Relaxed structures from a DFT study of Cd on Mg's site in MgAl2O4 (Fd-3m)

They can include metastable forms and reference structures, such as a clean host or a free molecule. Learned potentials proposed many of the starting structures, and made any amorphous part.

A periodic cell (Al24CdMg11O48), relaxed in r2SCAN with forces of up to 0.16 eV/Å left:
84
Lattice="-8.0847 -4.0424 4.0424 -4.0424 4.0424 8.0847 -4.0424 8.0847 -4.0424" pbc="T T T"
Al -4.055 6.038 -2.01
O -5.977 6.152 -1.898
O -9.919 3.86 -0.193
O -4.166 6.151 -0.088
O -5.977 7.958 -0.088
Al -2.051 2.033 -0.016
Al -8.055 4.024 -0.017
Al -6.07 6.055 0.005
O -3.944 1.909 0.11
O -6.166 4.142 0.113
O -7.979 5.942 0.116
Mg -7.057 1.009 1.002
Cd -11.116 5.051 1.008
Mg -7.078 9.099 1.005
O -3.947 0.104 1.913
O -10.221 1.92 1.9
O -2.136 1.905 1.907
O -7.973 4.15 1.908
O -6.167 5.946 1.918
Al -2.053 -0.016 2.037
Al -4.045 2.018 2.022
Al -6.064 4.036 2.023
Al -8.056 6.072 2.035
O -8.203 -0.086 2.105
O -5.954 2.128 2.132
O -4.154 3.925 2.131
O -8.173 7.996 2.142
O -12.315 3.858 2.204
O -9.92 6.246 2.203
Mg -5.061 -1.023 3.04
Mg -9.101 3.034 3.021
Mg -5.054 7.075 3.03
O -8.268 -1.837 3.854
O -10.019 -0.087 3.919
O -4.153 2.129 3.931
O -5.951 3.93 3.931
O -9.98 7.997 3.949
Al -8.097 0.031 4.026
Al -6.062 2.022 4.04
Al -4.041 4.038 4.037
O -8.171 6.185 3.951
Al -8.078 8.093 4.043
O -7.974 1.923 4.149
Al -12.138 4.025 4.068
O -10.215 4.151 4.15
O -12.005 5.942 4.143
Al -10.087 6.074 4.066
O -6.17 8.196 4.146
O -6.176 0.113 4.155
O -7.967 10.005 4.154
Mg -7.073 5.043 5.05
Mg -11.118 9.1 5.044
Mg -11.121 1.008 5.065
O -7.968 0.114 5.948
O -3.925 4.155 5.945
O -6.17 1.923 5.954
O -12.009 4.142 5.956
O -10.204 5.946 5.955
O -7.976 8.195 5.952
Al -6.047 0.029 6.076
Al -8.083 2.023 6.061
Al -10.099 4.036 6.058
Al -12.116 6.056 6.052
O -14.02 6.153 6.144
O -5.974 6.186 6.149
O -12.211 7.959 6.144
Al -6.067 8.094 6.056
O -9.991 2.128 6.17
O -8.192 3.93 6.173
Mg -9.083 -1.023 7.061
Mg -5.044 3.043 7.078
Mg -9.092 7.075 7.069
O -8.193 2.13 7.97
O -9.991 3.925 7.969
O -12.21 6.151 7.955
Al -10.101 2.019 8.077
Al -8.086 4.038 8.082
Al -14.131 6.039 8.065
O -10.211 0.105 8.175
O -12.014 1.908 8.179
O -6.178 4.153 8.199
O -10.217 1.905 9.987
Al -10.088 -0.015 10.069
Al -12.139 2.035 10.072

A periodic cell (Al24CdMg11O48, charge +2), relaxed in r2SCAN with forces of up to 0.20 eV/Å left:
84
Lattice="-8.0847 -4.0424 4.0424 -4.0424 4.0424 8.0847 -4.0424 8.0847 -4.0424" pbc="T T T"
Al -4.081 5.984 -2.006
Al -6.127 8.009 -1.971
O -5.968 6.1 -1.91
Al -2.096 2.051 -0.074
O -4.145 6.121 -0.062
Al -5.992 6.036 0.015
O -5.963 7.963 -0.041
O -3.93 1.889 0.135
Al -7.945 4.077 0.071
O -6.088 4.117 0.126
O -7.802 5.966 0.092
O -9.764 4.454 0.468
Mg -7.057 1.072 1.005
Mg -7.082 9.088 1.065
Cd -11.728 5.303 1.217
O -9.7 5.563 1.589
O -3.929 0.08 1.937
O -10.27 1.882 1.877
O -2.077 1.882 1.9
O -6.082 5.936 1.941
O -8.256 -0.039 2.019
Al -5.956 4.014 2.037
O -7.78 4.089 1.968
Al -7.926 5.994 1.982
Al -4.007 1.987 2.052
O -5.893 2.111 2.143
O -8.292 7.894 2.083
O -4.084 3.893 2.155
O -12.331 3.756 2.286
Mg -9.141 3.096 2.953
Mg -5.036 -1.054 3.102
Mg -5.011 7.053 3.052
O -8.311 -1.726 3.724
O -10.095 7.86 3.806
O -10.069 -0.074 3.874
Al -8.137 0.105 3.94
O -8.306 6.12 3.854
Al -6.057 2.055 4.01
O -4.119 2.123 3.969
O -5.895 3.934 3.951
Al -4.023 4.031 4.044
Al -8.143 8.036 3.995
O -6.196 0.14 4.136
O -8.001 1.964 4.126
Al -12.161 3.993 4.124
O -6.242 8.122 4.086
O -8.004 9.969 4.122
O -10.249 4.169 4.192
O -12.027 5.961 4.156
Al -10.134 6.028 4.23
Mg -7.108 5.022 4.987
Mg -11.146 9.066 5.043
Mg -11.101 1 5.082
O -7.97 0.086 5.893
O -6.195 1.984 5.938
O -8.032 8.146 5.881
Al -6.086 0.183 5.998
Al -8.113 2.075 6.035
O -12.047 4.206 6.006
O -3.886 4.198 5.987
O -10.263 5.99 6.04
Al -6.111 8.055 6.031
Al -10.119 4.044 6.111
Al -12.171 6.098 6.124
O -6.02 6.176 6.09
O -10.002 2.151 6.176
O -8.216 3.968 6.178
O -14.11 6.295 6.289
O -12.307 8.012 6.253
Mg -9.114 -0.975 7.072
Mg -5.048 3.077 7.062
Mg -9.045 7.055 7.105
O -8.185 2.129 7.953
O -9.998 3.95 7.989
O -12.336 6.244 8.027
Al -10.092 2.059 8.076
Al -8.077 4.036 8.1
Al -14.187 5.895 8.116
O -10.197 0.133 8.169
O -11.987 1.899 8.177
O -6.153 4.164 8.209
Al -10.105 0.079 9.978
O -10.204 1.939 9.985
Al -12.148 2.079 10.018

A periodic cell (Al24CdMg11O48, charge -2), relaxed in r2SCAN:
84
Lattice="-8.0847 -4.0424 4.0424 -4.0424 4.0424 8.0847 -4.0424 8.0847 -4.0424" pbc="T T T"
Al -4.061 6.039 -2.007
Al -6.106 8.056 -1.993
O -5.998 6.128 -1.885
O -9.864 3.809 -0.245
O -4.176 6.127 -0.062
O -5.998 7.947 -0.062
Al -2.052 2.037 -0.017
Al -8.053 4.02 -0.02
Al -6.068 6.051 0.012
O -3.958 1.905 0.111
O -6.161 4.132 0.12
O -7.953 5.936 0.124
Mg -7.045 1.01 1.004
Cd -11.121 5.053 1.002
Mg -7.086 9.108 0.998
O -3.974 0.087 1.928
O -10.223 1.894 1.899
O -2.176 1.9 1.912
O -7.943 4.146 1.914
O -6.163 5.941 1.93
Al -4.057 2.008 2.026
Al -6.06 4.038 2.023
Al -8.057 6.077 2.04
Al -10.081 8.126 2.041
O -8.21 -0.066 2.078
O -5.952 2.134 2.132
O -4.157 3.925 2.13
O -8.153 8.017 2.151
O -12.368 3.809 2.258
O -9.869 6.301 2.253
Mg -9.137 3.065 2.985
Mg -5.056 7.079 3.029
Mg -5.102 -1.065 3.083
O -8.324 -1.777 3.798
O -10.043 -0.065 3.912
O -4.16 2.134 3.925
O -5.945 3.936 3.927
Al -8.105 0.042 4.017
Al -6.065 2.039 4.046
Al -4.03 4.033 4.024
O -8.15 6.191 3.972
O -9.971 8.017 3.97
Al -8.076 8.093 4.047
O -7.984 1.953 4.139
Al -12.142 4.018 4.069
Al -10.083 6.078 4.065
O -6.167 8.192 4.146
O -6.178 0.156 4.155
O -10.209 4.146 4.179
O -11.999 5.935 4.17
O -7.966 9.981 4.156
Mg -7.075 5.031 5.048
Mg -11.125 9.107 5.037
Mg -11.119 1.01 5.077
O -7.967 0.155 5.944
O -3.92 4.151 5.905
O -6.158 1.956 5.964
O -12.002 4.132 5.962
O -10.193 5.941 5.96
Al -14.117 8.057 6.017
O -7.977 8.192 5.956
Al -8.076 2.039 6.058
Al -10.099 4.037 6.062
O -14.007 6.128 6.125
Al -12.111 6.051 6.055
O -5.997 6.189 6.126
O -12.185 7.946 6.126
Al -6.07 8.091 6.053
O -9.99 2.133 6.17
O -8.196 3.935 6.177
Mg -9.039 -1.065 7.02
Mg -5.005 3.083 7.117
Mg -9.094 7.079 7.066
O -12.184 6.128 7.947
O -8.196 2.134 7.963
O -9.993 3.924 7.965
O -10.194 0.087 8.149
Al -10.096 2.007 8.065
Al -8.098 4.033 8.093
Al -14.129 6.039 8.062
O -12.011 1.905 8.165
O -6.218 4.152 8.202
O -10.211 1.901 9.946
Al -12.139 2.037 10.069

A periodic cell (Al24CdMg11O48, charge -2, atomic moments summing to 1.1 μB), relaxed in r2SCAN with forces of up to 0.16 eV/Å left:
84
Lattice="-8.0847 -4.0424 4.0424 -4.0424 4.0424 8.0847 -4.0424 8.0847 -4.0424" pbc="T T T"
Al -4.064 6.039 -2.003
Al -6.106 8.056 -1.994
O -6 6.132 -1.885
O -9.868 3.812 -0.248
O -4.176 6.131 -0.067
O -5.999 7.949 -0.068
Al -2.051 2.037 -0.017
Al -8.053 4.015 -0.023
Al -6.071 6.051 0.01
O -3.951 1.905 0.117
O -6.165 4.137 0.112
O -7.966 5.938 0.119
Mg -7.046 1.01 1.002
Cd -11.115 5.038 1.008
Mg -7.083 9.107 1
O -3.963 0.088 1.93
O -10.226 1.904 1.896
O -2.157 1.896 1.915
O -7.955 4.15 1.901
O -6.169 5.946 1.919
Al -4.051 2.01 2.024
Al -6.063 4.037 2.022
Al -8.061 6.079 2.04
O -8.208 -0.068 2.086
O -5.951 2.13 2.135
O -4.155 3.921 2.132
O -8.156 8.018 2.148
O -9.883 6.306 2.24
O -12.371 3.812 2.254
Mg -9.126 3.061 2.996
Mg -5.056 7.072 3.034
Mg -5.093 -1.048 3.069
O -8.309 -1.78 3.814
O -10.037 -0.068 3.915
O -4.156 2.131 3.926
O -5.944 3.931 3.927
Al -8.105 0.046 4.017
Al -6.066 2.034 4.045
Al -4.032 4.036 4.031
O -8.157 6.193 3.966
O -9.975 8.018 3.967
Al -8.077 8.095 4.045
O -7.981 1.942 4.142
Al -12.146 4.015 4.069
Al -10.082 6.078 4.062
O -6.17 8.2 4.142
O -6.174 0.142 4.159
O -10.221 4.149 4.167
O -12.004 5.938 4.156
O -7.967 9.99 4.155
Mg -7.073 5.034 5.05
Mg -11.123 9.106 5.039
Mg -11.121 1.01 5.076
O -7.963 0.142 5.948
O -3.91 4.147 5.921
O -6.158 1.942 5.965
O -12.011 4.137 5.957
O -10.203 5.945 5.953
Al -14.116 8.056 6.016
O -7.98 8.2 5.953
Al -6.038 0.045 6.084
Al -8.077 2.034 6.057
Al -10.101 4.036 6.06
O -14.008 6.132 6.122
Al -12.112 6.05 6.052
O -5.988 6.192 6.135
O -12.19 7.949 6.124
Al -6.07 8.095 6.053
O -9.987 2.13 6.171
O -8.196 3.931 6.179
Mg -9.053 -1.047 7.029
Mg -5.018 3.078 7.104
Mg -9.088 7.072 7.066
O -12.189 6.131 7.946
O -8.196 2.131 7.966
O -9.991 3.921 7.968
Al -10.098 2.009 8.071
Al -8.092 4.036 8.091
Al -14.125 6.039 8.059
O -10.193 0.088 8.159
O -12.006 1.905 8.172
O -6.201 4.147 8.212
O -10.208 1.896 9.965
Al -12.14 2.037 10.072

A periodic cell (Al24CdMg11O48, charge -1, atomic moments summing to 0.6 μB), relaxed in r2SCAN with forces of up to 0.10 eV/Å left:
84
Lattice="-8.0847 -4.0424 4.0424 -4.0424 4.0424 8.0847 -4.0424 8.0847 -4.0424" pbc="T T T"
Al -4.059 6.039 -2.008
Al -6.102 8.062 -1.999
O -5.991 6.137 -1.89
O -9.883 3.825 -0.229
O -4.173 6.137 -0.072
O -5.99 7.951 -0.073
Al -2.051 2.036 -0.017
Al -8.055 4.021 -0.018
Al -6.07 6.052 0.01
O -3.951 1.907 0.11
O -6.164 4.136 0.117
O -7.964 5.939 0.12
Mg -7.051 1.01 1.002
Cd -11.118 5.051 1.004
Mg -7.081 9.104 1.001
O -3.963 0.094 1.923
O -10.222 1.904 1.901
O -2.159 1.903 1.91
O -7.955 4.147 1.912
O -6.166 5.943 1.925
Al -4.052 2.012 2.025
Al -6.062 4.037 2.023
Al -8.058 6.076 2.038
Al -10.084 8.121 2.038
O -8.207 -0.074 2.088
O -5.952 2.131 2.132
O -4.155 3.925 2.13
O -8.16 8.01 2.148
O -12.352 3.825 2.239
O -9.886 6.284 2.236
Mg -9.121 3.052 3.002
Mg -5.055 7.077 3.029
Mg -5.085 -1.046 3.065
O -8.306 -1.798 3.817
O -10.034 -0.074 3.916
O -4.156 2.132 3.928
O -5.947 3.934 3.929
Al -8.103 0.037 4.02
Al -6.063 2.033 4.043
Al -4.034 4.034 4.029
O -8.158 6.19 3.965
O -9.975 8.01 3.963
Al -8.077 8.094 4.046
O -7.979 1.939 4.143
Al -12.141 4.021 4.067
Al -10.084 6.076 4.065
O -6.167 8.194 4.146
O -6.176 0.139 4.154
O -10.211 4.147 4.168
O -12.002 5.939 4.158
O -7.967 9.991 4.155
Mg -7.074 5.035 5.049
Mg -11.121 9.103 5.041
Mg -11.12 1.01 5.072
O -7.968 0.139 5.946
O -3.923 4.152 5.921
O -6.162 1.942 5.96
O -12.006 4.135 5.958
O -10.197 5.943 5.957
Al -14.121 8.062 6.021
O -7.977 8.194 5.955
Al -8.079 2.032 6.06
Al -10.099 4.036 6.061
O -14.012 6.137 6.132
Al -12.113 6.052 6.052
O -5.988 6.188 6.135
O -12.195 7.951 6.132
Al -6.069 8.093 6.054
O -9.99 2.131 6.17
O -8.193 3.933 6.176
Mg -9.057 -1.046 7.037
Mg -5.022 3.066 7.1
Mg -9.093 7.077 7.067
O -12.194 6.136 7.949
O -8.194 2.132 7.967
O -9.993 3.924 7.967
Al -10.098 2.012 8.07
Al -8.093 4.035 8.089
Al -14.13 6.039 8.063
O -10.2 0.094 8.16
O -12.012 1.906 8.172
O -6.201 4.152 8.199
O -10.213 1.903 9.963
Al -12.14 2.036 10.071

A periodic cell (Al24CdMg11O48, charge +1, atomic moments summing to 0.9 μB), relaxed in r2SCAN with forces of up to 0.15 eV/Å left:
84
Lattice="-8.0847 -4.0424 4.0424 -4.0424 4.0424 8.0847 -4.0424 8.0847 -4.0424" pbc="T T T"
Al -2.029 4.046 -2.022
Al -4.061 6.027 -2.006
O -5.98 6.158 -1.895
O -9.931 3.856 -0.187
O -4.167 6.162 -0.087
O -5.973 7.966 -0.093
Al -2.066 2.031 -0.014
Al -8.048 4.034 -0.006
Al -6.074 6.06 0.011
O -3.949 1.908 0.114
O -6.168 4.153 0.116
O -7.985 5.949 0.119
Mg -7.064 1.011 1.012
Cd -11.126 5.053 1.011
Mg -7.09 9.106 1.005
O -3.956 0.108 1.915
O -10.227 1.922 1.908
O -2.139 1.904 1.908
O -7.98 4.162 1.909
O -6.171 5.955 1.919
Al -2.075 -0.01 2.027
Al -4.055 2.022 2.025
Al -6.063 4.041 2.03
Al -8.057 6.079 2.043
O -8.21 -0.09 2.114
O -5.962 2.136 2.135
O -4.159 3.928 2.132
O -8.185 7.994 2.145
O -12.321 3.856 2.207
O -9.933 6.244 2.199
Mg -5.073 -1.016 3.038
Mg -9.106 3.04 3.031
Mg -5.056 7.074 3.038
O -8.273 -1.839 3.859
O -10.021 -0.091 3.924
O -4.162 2.133 3.931
O -5.957 3.934 3.932
Al -8.102 0.041 4.032
Al -6.069 2.027 4.043
Al -4.05 4.04 4.037
O -8.18 6.186 3.955
O -9.99 7.995 3.952
Al -8.085 8.09 4.049
Al -12.141 4.033 4.088
O -12.016 5.949 4.149
Al -10.091 6.082 4.08
O -6.185 0.115 4.158
O -7.982 1.929 4.151
O -10.226 4.164 4.158
O -6.177 8.194 4.154
O -7.976 10.005 4.161
Mg -11.13 9.106 5.045
Mg -11.122 1.01 5.071
Mg -7.078 5.042 5.055
O -7.977 0.114 5.948
O -6.178 1.926 5.957
O -12.019 4.153 5.967
O -3.934 4.154 5.951
O -10.216 5.955 5.966
O -7.98 8.195 5.959
Al -6.061 0.039 6.074
Al -8.091 2.028 6.064
Al -10.103 4.041 6.073
Al -12.125 6.061 6.062
O -10 2.136 6.172
O -8.2 3.935 6.177
O -14.031 6.159 6.154
O -5.979 6.184 6.155
O -12.229 7.967 6.162
Mg -9.095 -1.016 7.062
Mg -5.055 3.041 7.078
Mg -9.096 7.074 7.079
O -8.203 2.134 7.972
O -10.002 3.928 7.976
O -12.224 6.164 7.968
Al -10.11 2.022 8.079
Al -8.097 4.04 8.084
Al -14.144 6.026 8.073
O -10.219 0.107 8.178
O -12.021 1.908 8.185
O -6.183 4.154 8.2
O -10.226 1.904 9.994
Al -10.107 -0.01 10.058
Al -12.149 2.032 10.068

A periodic cell (Al52CdMg25O104), relaxed in r2SCAN with forces of up to 0.12 eV/Å left:
182
Lattice="12.1271 4.0424 0 4.0424 0 12.1271 0 -12.1271 4.0424" pbc="T T T"
Mg 9.079 1.002 1.006
O 1.909 -2.131 1.909
O 9.983 -2.117 1.902
O 4.151 0.116 1.906
O 12.235 0.098 1.911
Al 2.023 -4.042 2.022
Al 8.075 -2.015 2.017
Al 6.059 0.001 2.024
Al 12.11 1.988 2.038
O 3.933 -4.151 2.13
O 6.166 -1.908 2.13
O 7.965 -0.109 2.134
O 10.184 2.101 2.147
Mg 7.072 -5.045 3.024
Mg 3.031 -1.008 3.031
Mg 11.103 -1.009 3.032
O 11.934 -5.869 3.848
O 6.174 -8.194 3.93
O 3.934 -5.951 3.931
O 2.132 -4.153 3.931
O 10.186 -4.121 3.912
O 7.965 -1.91 3.931
O 6.166 -0.11 3.934
Al 8.084 -8.085 4.037
Al 2.025 -6.062 4.039
Al 10.072 -6.045 4.022
Al 4.042 -4.04 4.041
Al 12.111 -4.008 4.023
Al 6.058 -2.019 4.041
Al 8.076 -0.003 4.047
O 11.999 2.101 3.963
O 8.182 -6.172 4.148
O 5.952 -3.931 4.15
O 12.238 -2.118 4.15
Al 10.09 2.007 4.056
O 4.154 -10.216 4.153
O 1.91 -7.973 4.154
O 9.996 -7.97 4.152
O 4.15 -2.131 4.153
O 1.908 0.114 4.154
O 9.984 0.1 4.162
O 8.181 1.904 4.165
Mg 5.066 -7.061 5.047
Cd 1.011 -11.116 5.053
Mg 9.085 -3.019 5.054
Mg 5.062 1.009 5.069
Mg 13.143 0.999 5.062
O 9.996 -6.177 5.946
O 12.242 -3.931 5.948
O 5.965 -10.213 5.954
O 8.182 -7.975 5.951
O 1.915 -6.16 5.953
O 4.152 -3.932 5.953
O 5.952 -2.131 5.952
O 8.188 0.104 5.96
O 9.986 1.902 5.966
Al 4.076 -10.086 6.079
Al 10.072 -8.102 6.078
Al 2.041 -8.05 6.08
Al 8.085 -6.061 6.062
Al 6.066 -4.041 6.061
Al 4.041 -2.021 6.063
Al 12.128 -2.02 6.064
Al 2.023 -0.002 6.064
Al 10.103 -0.005 6.068
Al 8.079 2.02 6.072
O 3.965 -8.161 6.191
O 6.178 -5.948 6.173
O 7.977 -4.152 6.167
O 2.131 -1.912 6.173
O 10.219 -1.914 6.172
O 3.931 -0.112 6.175
O 12.017 -0.113 6.176
O 2.215 -9.911 6.256
O 11.934 -8.278 6.257
Mg 7.074 -9.094 7.087
Mg 11.122 -5.058 7.067
Mg 3.038 -5.049 7.08
Mg 7.076 -1.02 7.076
O 3.964 -9.977 8.005
O 2.15 -8.163 8.005
O 10.183 -8.212 8.003
O 7.979 -5.953 7.97
O 6.18 -4.151 7.969
O 3.932 -1.911 7.974
O 12.023 -1.911 7.973
O 10.221 -0.114 7.973
Al 2.039 -10.088 8.119
Al 4.058 -8.068 8.1
Al 12.109 -8.102 8.119
Al 6.071 -6.057 8.087
Al 8.093 -4.046 8.076
Al 10.113 -2.027 8.079
Al 4.04 -0.001 8.084
Al 12.129 0 8.083
Al 14.149 2.023 8.084
O 5.966 -7.963 8.207
O 4.163 -6.158 8.203
O 12.24 -6.177 8.195
O 10.004 -3.939 8.186
O 8.206 -2.14 8.181
O 5.953 0.111 8.184
O 14.041 0.114 8.194
O 12.237 1.913 8.193
Mg 9.083 -7.07 9.105
Mg 5.051 -3.041 9.083
Mg 13.135 -3.019 9.106
Mg 9.107 1.015 9.083
O 4.161 -7.96 10.008
O 12.236 -7.976 10.008
O 5.96 -6.165 10.001
O 14.04 -6.173 10.008
O 8.205 -3.944 9.983
O 10.009 -2.141 9.985
O 4.154 0.114 9.995
O 12.238 0.114 9.993
O 14.038 1.916 9.994
Al 6.068 -8.078 10.115
Al 4.045 -6.053 10.109
Al 12.126 -6.063 10.106
Al 10.111 -4.049 10.097
Al 8.1 -2.035 10.089
Al 6.08 -0.016 10.072
Al 14.15 0.007 10.105
Al 12.128 2.024 10.103
O 6.174 -9.991 10.226
O 7.975 -8.194 10.225
O 10.217 -5.957 10.213
O 12.018 -4.155 10.211
O 3.933 -4.144 10.217
O 6.191 -1.941 10.185
O 14.259 -1.899 10.216
O 8.006 -0.126 10.184
O 10.216 2.133 10.214
Mg 3.032 -9.081 11.117
Mg 11.109 -9.101 11.118
Mg 7.085 -5.049 11.114
Mg 11.114 -1.01 11.105
Mg 15.161 3.034 11.117
O 6.257 -0.193 11.933
O 7.974 -9.994 12.023
O 6.175 -8.19 12.024
O 14.258 -8.196 12.015
O 12.013 -5.951 12.012
O 3.928 -5.943 12.015
O 10.216 -4.156 12.01
O 8.006 -1.94 11.998
O 14.256 -0.102 12.015
O 12.016 2.134 12.012
Al 6.065 -10.101 12.131
Al 8.085 -8.084 12.131
Al 10.106 -6.064 12.125
Al 4.039 -4.039 12.125
Al 12.122 -4.038 12.12
Al 6.081 -2.054 12.11
Al 14.142 -2.011 12.122
Al 8.118 -0.015 12.108
O 4.151 -10.213 12.226
O 9.996 -7.975 12.239
O 8.195 -6.173 12.238
O 5.954 -3.943 12.237
O 14.029 -3.919 12.224
O 4.156 -2.13 12.24
O 12.229 -2.123 12.23
O 10.007 0.113 12.235
Mg 5.056 -7.057 13.127
Mg 13.127 -7.077 13.124
Mg 9.106 -3.042 13.139
O 5.949 -10.218 14.04
O 8.195 -7.972 14.04
O 9.997 -6.172 14.038
O 12.224 -3.921 14.027
Al 4.024 -10.087 14.114
Al 10.105 -8.084 14.148
Al 8.086 -6.062 14.148
Al 14.133 -4.025 14.131
O 3.915 -8.162 14.226
O 14.227 -5.934 14.225
O 12.016 -8.193 14.255
O 6.176 -5.951 14.258
Mg 7.073 -9.094 15.159
Al 10.107 -10.102 16.166

A periodic cell (Al24CdMg11O48), relaxed in HSE06 with forces of up to 0.13 eV/Å left:
84
Lattice="-8.0847 -4.0424 4.0424 -4.0424 4.0424 8.0847 -4.0424 8.0847 -4.0424" pbc="T T T"
Al -4.058 6.042 -2.009
Al -6.092 8.067 -2.007
O -5.979 6.153 -1.897
O -9.921 3.862 -0.188
O -4.166 6.151 -0.089
O -5.978 7.959 -0.09
Al -2.048 2.037 -0.017
Al -8.057 4.024 -0.017
Al -6.069 6.056 0.005
O -3.939 1.908 0.108
O -6.17 4.144 0.115
O -7.979 5.941 0.118
Mg -7.058 1.009 1.001
Cd -11.114 5.048 1.008
Mg -7.078 9.099 1.004
O -3.941 0.108 1.909
O -10.223 1.92 1.9
O -2.133 1.905 1.906
O -7.974 4.151 1.908
O -6.171 5.944 1.916
Al -4.043 2.02 2.02
Al -6.064 4.035 2.024
Al -8.059 6.074 2.036
Al -10.089 8.111 2.034
O -8.203 -0.087 2.105
O -5.951 2.128 2.133
O -4.154 3.925 2.134
O -8.174 7.997 2.141
O -12.31 3.863 2.201
O -9.923 6.243 2.199
Mg -5.055 -1.02 3.037
Mg -9.098 3.031 3.024
Mg -5.055 7.076 3.028
O -8.265 -1.841 3.857
O -10.017 -0.085 3.919
O -4.154 2.131 3.928
O -5.95 3.927 3.931
O -9.981 7.996 3.949
Al -8.098 0.026 4.025
Al -6.061 2.02 4.039
Al -4.042 4.039 4.038
O -8.172 6.185 3.951
Al -8.08 8.093 4.042
Al -12.139 4.023 4.066
O -10.215 4.15 4.149
O -12.004 5.94 4.143
Al -10.086 6.074 4.064
O -6.171 8.199 4.148
O -6.176 0.109 4.154
O -7.972 1.917 4.151
O -7.967 10.006 4.155
Mg -7.073 5.043 5.049
Mg -11.118 9.099 5.044
Mg -11.122 1.009 5.066
O -7.969 0.109 5.947
O -3.926 4.155 5.948
O -6.171 1.919 5.951
O -12.008 4.144 5.952
O -10.206 5.944 5.951
Al -14.129 8.068 6.031
O -7.974 8.2 5.951
Al -8.083 2.019 6.063
Al -10.099 4.036 6.058
Al -12.118 6.057 6.053
O -14.02 6.153 6.144
O -5.973 6.186 6.149
O -12.212 7.959 6.145
O -9.99 2.129 6.172
O -8.191 3.927 6.171
Mg -9.086 -1.02 7.067
Mg -5.047 3.038 7.076
Mg -9.093 7.077 7.067
O -8.195 2.131 7.969
O -9.99 3.925 7.969
O -12.212 6.152 7.956
Al -10.102 2.02 8.079
Al -8.085 4.038 8.08
Al -14.132 6.041 8.065
O -10.213 0.107 8.181
O -12.015 1.909 8.183
O -6.175 4.157 8.196
O -10.217 1.906 9.989
Al -12.139 2.036 10.075
Al -14.151 4.052 10.099

A periodic cell (Al24CdMg11O48, charge -1, net moment 1 μB), relaxed in HSE06 with forces of up to 0.14 eV/Å left:
84
Lattice="-8.0847 -4.0424 4.0424 -4.0424 4.0424 8.0847 -4.0424 8.0847 -4.0424" pbc="T T T"
Al -4.06 6.045 -2.006
Al -6.094 8.062 -1.999
O -5.993 6.138 -1.89
O -9.89 3.833 -0.22
O -4.173 6.135 -0.069
O -5.992 7.952 -0.073
Al -2.046 2.035 -0.016
Al -8.06 4.02 -0.019
Al -6.069 6.054 0.008
O -3.949 1.909 0.109
O -6.168 4.137 0.117
O -7.961 5.938 0.121
Mg -7.049 1.009 1.002
Cd -11.117 5.052 1.006
Mg -7.084 9.105 1
O -3.958 0.095 1.921
O -10.223 1.903 1.9
O -2.16 1.904 1.911
O -7.954 4.146 1.912
O -6.17 5.943 1.924
Al -4.05 2.013 2.023
Al -6.064 4.037 2.023
Al -8.064 6.076 2.039
Al -10.085 8.113 2.037
O -8.207 -0.074 2.09
O -5.949 2.132 2.134
O -4.157 3.924 2.135
O -8.161 8.01 2.146
O -12.342 3.833 2.232
O -9.895 6.274 2.228
Mg -9.123 3.051 2.999
Mg -5.058 7.08 3.029
Mg -5.082 -1.048 3.066
O -8.298 -1.805 3.824
O -10.033 -0.074 3.915
O -4.159 2.136 3.925
O -5.947 3.928 3.929
Al -8.1 0.031 4.023
Al -6.065 2.028 4.045
Al -4.035 4.038 4.033
O -8.157 6.188 3.965
O -9.977 8.01 3.962
Al -8.079 8.092 4.043
O -7.98 1.935 4.142
Al -12.141 4.02 4.063
Al -10.084 6.076 4.059
O -6.17 8.2 4.146
O -6.174 0.138 4.152
O -10.211 4.146 4.168
O -12.001 5.938 4.161
O -7.966 9.988 4.156
Mg -7.073 5.035 5.049
Mg -11.122 9.105 5.039
Mg -11.12 1.009 5.074
O -7.97 0.138 5.949
O -3.924 4.151 5.922
O -6.162 1.937 5.961
O -12.005 4.137 5.955
O -10.198 5.943 5.953
Al -14.122 8.062 6.028
O -7.977 8.2 5.953
Al -8.078 2.028 6.058
Al -10.099 4.037 6.058
O -14.012 6.138 6.13
Al -12.114 6.054 6.054
O -5.987 6.19 6.135
O -12.195 7.952 6.13
Al -6.069 8.094 6.054
O -9.989 2.132 6.173
O -8.194 3.928 6.175
Mg -9.057 -1.048 7.04
Mg -5.02 3.063 7.103
Mg -9.094 7.08 7.064
O -12.192 6.136 7.949
O -8.197 2.135 7.964
O -9.988 3.924 7.965
Al -10.1 2.013 8.073
Al -8.089 4.037 8.087
Al -14.129 6.045 8.063
O -10.201 0.095 8.165
O -12.014 1.909 8.173
O -6.201 4.151 8.199
O -10.211 1.904 9.963
Al -12.139 2.035 10.076
